DFT results

When Mg2Si2PSb3 [#5] is calculated with PBEsol+D3(BJ), the cell volume per atom is 27 A^3/atom.
When intermetallic FeIr3 [#123] ((001) biaxial strain, ε = +2.25%) is calculated with PET-OMat-S (machine-learned potential), the cell volume per atom is 14 A^3/atom.
When GaAl2N3 (gallium aluminum nitride) [#157] is calculated with PET-MAD-S 1.6 (machine-learned potential), the cell volume per atom is 11 A^3/atom.
When Zn3SSe2 [#119] ((001) biaxial strain, ε = +1.6%) is calculated with DFT (PBEsol), the cell volume per atom is 21 A^3/atom.
We ran mBEEF on intermetallic Cu5Sn [#155] and found that its cell volume per atom is 13 A^3/atom.
When CsNa2As [Fm-3m] is calculated with DFT (PBEsol), the cell volume per atom is 28 A^3/atom.
When intermetallic LaAu2Pt3 [#65] is calculated with BEEF-vdW, the cell volume per atom is 20 A^3/atom.
When Sr2GeSe4 [#11] is calculated with DFT (PBEsol), the cell volume per atom is 28 A^3/atom. In experiments on Sr2GeSe4 (Ama2), the volume is 28.70 Å³/atom (diffraction).
We ran PET-MAD-S 1.6 (machine-learned potential) on intermetallic TiNbWAl [#99] and found that its cell volume per atom is 16 A^3/atom.
We ran BEEF-vdW on La3Zn2Ge (lanthanum zinc germanide) [#65] and found that its cell volume per atom is 27 A^3/atom.
We ran r2SCAN meta-GGA on chalcopyrite CuInS2 [I-42d] (+3% biaxial strain in the (001) plane) and found that its cell volume per atom is 22 A^3/atom. In the lab, unstrained CuInS2 (I-42d) shows a volume of 21.04 Å³/atom (diffraction).
When VMo2CrO6 (vanadium molybdenum chromium oxide) [#146] (pressurized to 2 GPa) is calculated with HSE06 hybrid DFT, the cell volume per atom is 10 A^3/atom.
We ran PET-OMat-S (machine-learned potential) on intermetallic Ni2In3 [#164] and found that its cell volume per atom is 18 A^3/atom. Experiment gives Ni2In3 (P-3m1) a volume of 17.65 Å³/atom (diffraction).
When In3P2As [#44] is calculated with MS0, the cell volume per atom is 27 A^3/atom.
We ran mBEEF on PtCuRh4Sc2B2 [#139] and found that its cell volume per atom is 14 A^3/atom.
When Mn3InC (manganese indium carbide) [#221] is calculated with r2SCAN meta-GGA, the cell volume per atom is 14 A^3/atom.